| compound | space group | case | functional | result | lab value |
|---|---|---|---|---|---|
| monoclinic KGaGeSe2S2 | C2 | - | r2SCAN meta-GGA | mass density 3.438 g cm⁻³; mean nearest-neighbour (NN) spacing 2.406 Å; a-axis length 9.386 Å; unit cell dimension b 8.559 Å; c 6.592 Å; conventional unit-cell parameter β 132.6 degrees | - |
| rhombohedral Nb5Ta2 | R-3m | - | r2SCAN meta-GGA | mass density 10.88 g cm⁻³; mean nearest-neighbour (NN) spacing 2.828 Å; a-axis length 4.684 Å; c 19.92 Å; Ta-site bond length averaged over the 8 nearest neighbours 2.866 Å | - |
| tetragonal AgPt | P4/mmm | 1 + 1 superlattice | r2SCAN meta-GGA | mass density 15.56 g cm⁻³; mean nearest-neighbour (NN) spacing 2.767 Å; a-axis length 2.767 Å; c 4.222 Å; average distance between Ag and its 12 nearest neighbours 2.841 Å; average distance between Pt and its 12 nearest neighbours 2.841 Å | - |
| CdAuSn | F-43m | - | r2SCAN meta-GGA | mass density 10.11 g cm⁻³; mean nearest-neighbour (NN) spacing 2.837 Å; a-axis length 6.552 Å; Cd-site bond length averaged over the 4 nearest neighbours 2.837 Å | - |
| K2PbSe2O8 | R-3m | - | r2SCAN meta-GGA | mass density 4.783 g cm⁻³; mean nearest-neighbour (NN) spacing 1.874 Å; a-axis length 5.699 Å; c 21.15 Å; K-site bond length averaged over the 10 nearest neighbours 2.894 Å | a = 5.706, c = 21.134 Å (298 K, powder X-ray diffraction) |
| V3Ta2TiC6 | P4mm | - | r2SCAN meta-GGA | mass density 8.808 g cm⁻³; mean nearest-neighbour (NN) spacing 2.075 Å; a-axis length 3.047 Å; c 12.89 Å; Ti-site bond length averaged over the 6 nearest neighbours 2.158 Å | - |
| tetragonal In3SbAs2 | I-4m2 | - | r2SCAN meta-GGA | mass density 5.559 g cm⁻³; mean nearest-neighbour (NN) spacing 2.691 Å; a-axis length 4.432 Å; c 18.73 Å; Sb-site bond length averaged over the 4 nearest neighbours 2.798 Å | - |
| monoclinic BaSr2Cu6Ga3 | C2/m | - | r2SCAN meta-GGA | mass density 5.861 g cm⁻³; mean nearest-neighbour (NN) spacing 2.614 Å; a-axis length 7.404 Å; unit cell dimension b 12.82 Å; c 5.924 Å; conventional unit-cell parameter β 114.5 degrees | - |
| Zr4TaAl | Amm2 | - | r2SCAN meta-GGA | mass density 7.594 g cm⁻³; mean nearest-neighbour (NN) spacing 3.032 Å; a-axis length 4.331 Å; unit cell dimension b 4.326 Å; c 13.37 Å; average distance between Ta and its 8 nearest neighbours 3.040 Å | - |
| monoclinic ordered Si0.75Ge0.25S | Cm | - | rVV10 | mass density 2.578 g cm⁻³; mean nearest-neighbour (NN) spacing 2.188 Å; a-axis length 6.782 Å; unit cell dimension b 8.075 Å; c 6.918 Å; conventional unit-cell parameter β 104.2 degrees | - |
| MgPd2Sn | Fm-3m | - | r2SCAN meta-GGA | mass density 8.841 g cm⁻³; mean nearest-neighbour (NN) spacing 2.789 Å; a-axis length 6.442 Å; Mg-site bond length averaged over the 8 nearest neighbours 2.789 Å | - |
| cubic vanadium disulfide | Pa-3 | - | r2SCAN meta-GGA | mass density 3.719 g cm⁻³; mean nearest-neighbour (NN) spacing 2.256 Å; a-axis length 5.901 Å; V-site bond length averaged over the 6 nearest neighbours 2.491 Å | - |
| tetragonal ordered In0.2Ga0.8As | I-4m2 | - | r2SCAN meta-GGA | mass density 5.352 g cm⁻³; mean nearest-neighbour (NN) spacing 2.478 Å; a-axis length 4.066 Å; c 28.84 Å; As-site bond length averaged over the 4 nearest neighbours 2.494 Å | - |
| cubic Ni3ZnC | Pm-3m | +1.6% biaxial strain in the (001) plane | r2SCAN meta-GGA | mass density 7.929 g cm⁻³; mean nearest-neighbour (NN) spacing 2.026 Å; smallest first-neighbour distance of zinc 2.646 Å; maximum distance from Zn to its first-shell neighbors 2.681 Å; εzz (z normal to the (001) plane) -1.063 % | - |
| cubic Y2AgAu | Fm-3m | - | DFT (PBEsol) | mass density 8.868 g cm⁻³; mean nearest-neighbour (NN) spacing 3.085 Å; a-axis length 7.124 Å; average distance between Ag and its 8 nearest neighbours 3.085 Å; average distance between Au and its 8 nearest neighbours 3.085 Å | - |
| orthorhombic ordered AlAs0.25Sb0.75 | Pmm2 | - | HSE06 hybrid DFT | mass density 4.118 g cm⁻³; mean nearest-neighbour (NN) spacing 2.573 Å; a-axis length 4.278 Å; unit cell dimension b 8.563 Å; c 6.034 Å; average distance between Al and its 4 nearest neighbours 2.620 Å | - |
| monoclinic BaAgI2Br | C2 | - | r2SCAN meta-GGA | mass density 4.883 g cm⁻³; mean nearest-neighbour (NN) spacing 2.888 Å; a-axis length 14.93 Å; unit cell dimension b 10.80 Å; c 4.883 Å; conventional unit-cell parameter β 90.61 degrees | - |
| orthorhombic CuPtAl2 | Pmmm | - | r2SCAN meta-GGA | mass density 9.464 g cm⁻³; mean nearest-neighbour (NN) spacing 2.604 Å; a-axis length 3.019 Å; unit cell dimension b 3.133 Å; c 5.798 Å; Cu-site bond length averaged over the 12 nearest neighbours 2.715 Å | - |
| rhombohedral Be3Cd5S8 | R3m | - | r2SCAN meta-GGA | mass density 4.170 g cm⁻³; mean nearest-neighbour (NN) spacing 2.294 Å; a-axis length 3.861 Å; c 78.27 Å; Be-site bond length averaged over the 4 nearest neighbours 2.248 Å | - |
| trigonal Ni4BiP3Te4 | P3m1 | - | r2SCAN+rVV10 | mass density 7.315 g cm⁻³; mean nearest-neighbour (NN) spacing 2.390 Å; a-axis length 7.353 Å; c 5.076 Å; average distance between P and its 3 nearest neighbours 2.276 Å; average distance between Bi and its 3 nearest neighbours 2.672 Å | - |
| orthorhombic Ga6P2As3Sb | Pmm2 | - | r2SCAN meta-GGA | mass density 5.021 g cm⁻³; mean nearest-neighbour (NN) spacing 2.418 Å; a-axis length 4.012 Å; unit cell dimension b 12.06 Å; c 5.652 Å; Ga-site bond length averaged over the 4 nearest neighbours 2.458 Å | - |
| KLuSe2 | P-3m1 | - | r2SCAN meta-GGA | mass density 5.472 g cm⁻³; mean nearest-neighbour (NN) spacing 2.954 Å; a-axis length 4.086 Å; c 7.807 Å; Lu-site bond length averaged over the 6 nearest neighbours 2.831 Å | - |
| orthorhombic ordered Sn0.125Si0.875 | Pmm2 | - | r2SCAN meta-GGA | mass density 3.021 g cm⁻³; mean nearest-neighbour (NN) spacing 2.381 Å; a-axis length 3.937 Å; unit cell dimension b 7.885 Å; c 5.582 Å; Sn-site bond length averaged over the 4 nearest neighbours 2.553 Å | - |
| Hf3SSe3Te2 | P3m1 | - | r2SCAN+D3(BJ) | mass density 7.372 g cm⁻³; mean nearest-neighbour (NN) spacing 2.686 Å; a-axis length 3.795 Å; c 19.14 Å; Hf-site bond length averaged over the 6 nearest neighbours 2.718 Å | - |
| orthorhombic ordered Cd0.5Zn0.5Se | Pmc21 | - | r2SCAN meta-GGA | mass density 5.434 g cm⁻³; mean nearest-neighbour (NN) spacing 2.504 Å; a-axis length 4.141 Å; unit cell dimension b 7.252 Å; c 6.833 Å; Se-site bond length averaged over the 4 nearest neighbours 2.557 Å | - |
| monoclinic Cd5HgS4Se2 | C2 | - | rVV10 | mass density 6.007 g cm⁻³; mean nearest-neighbour (NN) spacing 2.538 Å; a-axis length 20.59 Å; unit cell dimension b 4.090 Å; c 7.261 Å; conventional unit-cell parameter β 108.5 degrees | - |
| orthorhombic PbSn3SeS3 | Amm2 | - | r2SCAN meta-GGA | mass density 5.851 g cm⁻³; mean nearest-neighbour (NN) spacing 2.832 Å; a-axis length 4.146 Å; unit cell dimension b 11.81 Å; c 8.561 Å; average distance between Se and its 6 nearest neighbours 3.015 Å | - |
| rhombohedral CsVCl6 | R-3 | - | r2SCAN meta-GGA | mass density 2.934 g cm⁻³; mean nearest-neighbour (NN) spacing 2.435 Å; a-axis length 9.380 Å; c 8.837 Å; Cs-site bond length averaged over the 12 nearest neighbours 3.661 Å | - |
| rock-salt scandium monoselenide | - | -0.75% biaxial strain in the (110) plane | r2SCAN meta-GGA | mass density 5.103 g cm⁻³; mean nearest-neighbour (NN) spacing 2.710 Å; smallest first-neighbour distance of selenium 2.710 Å; maximum distance from Se to its first-shell neighbors 2.728 Å; εzz (z normal to the (110) plane) 0.591 % | - |
| monoclinic Sr2Ti2SnO8 | C2/m | - | HSE06 hybrid DFT | mass density 4.769 g cm⁻³; mean nearest-neighbour (NN) spacing 2.026 Å; a-axis length 11.80 Å; unit cell dimension b 6.153 Å; c 5.308 Å; conventional unit-cell parameter β 110.7 degrees | - |
| In2AlGaS4 | C2 | - | DFT (PBEsol) | mass density 3.657 g cm⁻³; mean nearest-neighbour (NN) spacing 2.435 Å; a-axis length 10.72 Å; unit cell dimension b 5.864 Å; c 7.071 Å; conventional unit-cell parameter β 111.8 degrees | - |
| triclinic Rb2ScInIBr5 | P1 | - | r2SCAN meta-GGA | mass density 3.747 g cm⁻³; mean nearest-neighbour (NN) spacing 2.900 Å; a-axis length 7.670 Å; unit cell dimension b 7.785 Å; c 8.263 Å; mean nearest-neighbour distance of I 3.006 Å | - |